First-principles data

According to r2SCAN+rVV10, the neutral Te vacancy in Ho5InTe4 [I4/m] (remark: 4f moments left out) has a vacancy-induced change in total magnetic moment of 0.00 μ_B.
According to r2SCAN+rVV10, the (132) surface of CuHg2Te3 [Imm2] has a surface energy of 0.4 J m-2.
At the DFT-r2SCAN level, NiOs2O6 [P321] shows an average volume per atom of 10 Å³ per atom.
At the r2SCAN+rVV10 level, PbLa3I3 [I4132] shows an average volume per atom of 39 Å³ per atom. As measured, it has a volume of 37.55 Å³/atom (293 K, diffraction).
At the RPBE level, a Pd6PbTe2(001) slab [I4mm] shows an E_ad of H using RPBE of 0.55 eV, an E_ad of S using RPBE of 0.589 eV and a RPBE adsorption energy difference E_ads(H) − E_ads(S) of -0.04 eV.
At the DFT-r2SCAN level, a CaCu3Se3(11-26) slab [R-3] shows a surface energy of 0.4 J m-2.
According to r2SCAN+rVV10, a Tb4SnSe3(100) slab [I4/mmm] has a work function Φ of 3.1 eV.
At the a hydrogen-like model (on r2SCAN+rVV10's band mass) level, Ru on In's site in In8SbAs7 [F-43m] (remark: a hydrogen-like estimate) shows a donor ionisation energy E_C − E_D calculated with HSE06 of 0.00 eV and a HSE06 ionization energy of the deepest defect level, measured from the nearer band edge of 0.00 eV.
At the DFT-r2SCAN level, Pd16O [I-43m] shows a density of 11.35 g/cm³, a cohesive energy E_c of 3.99 eV per atom and a density of states at the Fermi energy of 1.347 per eV per atom.
At the DFT-r2SCAN level, HfMnGe [Pnma] shows a net magnetization of 0.0 μB/atom.
At the DFT-r2SCAN level, the (21-30) surface of Mo2Fe3Si [P63/mmc] shows a work function Φ of 4.1 eV.
According to DFT-r2SCAN, a TiNb4Mo3(110) slab [Im-3m] (slab: large) has a F adsorption energy (r2SCAN) of -2.43 eV.
According to r2SCAN+rVV10, RbPtSn2 [Cmcm] has an average volume per atom of 28 Å³ per atom.
According to r2SCAN+rVV10, an In2AlP3(100) slab [I-4m2] has a surface energy of 0.9 J m-2.
According to r2SCAN+rVV10, Ba2BiTaO6 [C2/m] has an E_form of -2.8 eV per atom.
At the DFT-r2SCAN level, 3R-CuScO2 shows a shear modulus μ of 49 GPa and an E of 133 GPa.
At the r2SCAN, against HSE06's band edges level, Bi on Si's site in SiO2 [Ibam] shows an E_A − E_V of 3.49 eV, an ionization energy of the deepest defect level, measured from the nearer band edge of 3.49 eV, a photon energy ħω_max at the maximum of the defect emission band of 3.06 eV and a defect capture barrier E_b (classical) of 2.18 eV.
At the DFT-HSE06 level, CaSnO3 [Pnma] shows a calculated minimum direct band gap of 4.29 eV and a calculated band gap including spin-orbit coupling of 4.19 eV. Measurements on CaSnO3 (Pnma) find a band gap of 4.4 eV (powder, diffuse reflectance).
At the DFT-r2SCAN level, SrHfP2 [R-3m] shows an average volume per atom of 23 Å³ per atom.
According to r2SCAN+U, β-BiFeO3 [Pnma] has a net magnetization of 0.0 μB/atom. When BiFeO3 (perovskite) is measured, the saturation moment per atom is 0.01 μB (in a saturating field, 5 K, weak ferromagnetism of canted antiferromagnet, epitaxial film, SQUID magnetometry).
At the DFT-HSE06 level, Pb7Ni8NbI8O48 [P1] (remark: the magnetic order is undecided) shows a maximum local magnetic moment of 1.71 μ_B, a J_s of 0.06 T and an E(lowest non-FM order) − E(FM) of 0.0 meV per magnetic atom.
According to r2SCAN+rVV10, KTl2CuO2 [Pnnm] has an average volume per atom of 22 Å³ per atom.
At the DFT-r2SCAN level, ScZr2NbC4 [R-3m] shows an E_form of -0.8 eV per atom.
According to HSE06+D3, CuHg2InSe4 [Cm] has a calculated minimum direct band gap of 0.33 eV, a calculated band gap including spin-orbit coupling of 0.27 eV, a density of 7.20 g/cm³ and an E_hull (compound itself excluded from the hull) of 26 meV/atom.
At the RPBE level, CaNi2Ge2 [I4/mmm] shows an E_ad of C using RPBE of 2.853 eV, a CH3 adsorption energy using the revised PBE functional of Hammer, Hansen and Nørskov of 0.64 eV and a RPBE adsorption energy difference ΔE_C − ΔE_CH3 of 2.21 eV.
At the DFT-r2SCAN level, K4U3O10 [I4/mmm] shows an E_form of -3.0 eV per atom.
According to DFT-HSE06, Si3TeS2 [P3m1] has a calculated band gap of 0.1 eV.
At the DFT-r2SCAN level, an AlZr6N4(130) slab [Cmcm] shows a work function Φ of 3.2 eV.
According to DFT-r2SCAN, Sm3Ga4 [Immm] has a density of 7.27 g/cm³, an E_hull (compound itself excluded from the hull) of -2 meV/atom and a density of states at the Fermi energy of 0.48 per eV per atom.
At the r2SCAN+rVV10 level, Na2SnO2 [P-1] shows an E_form of -1.6 eV per atom.
At the DFT-r2SCAN level, Cu3Au-type Mn3Ge shows a maximum local magnetic moment of 3.51 μ_B, a J_s of 0.00 T, a magnitude of the spin polarization at the Fermi level of 0.00 % and an E(lowest non-FM order) − E(FM) of -115 meV per magnetic atom. In the lab, it shows an ordered moment of 0.87 μB (powder, for Mn, saturation magnetisation per Mn). In the lab, Mn3Ge (D0_22, I4/mmm) shows a saturation magnetisation of 0.09 T (298 K).
At the DFT-HSE06 level, Zn3O(SO4)2 [P21/m] shows a calculated minimum direct band gap of 5.62 eV.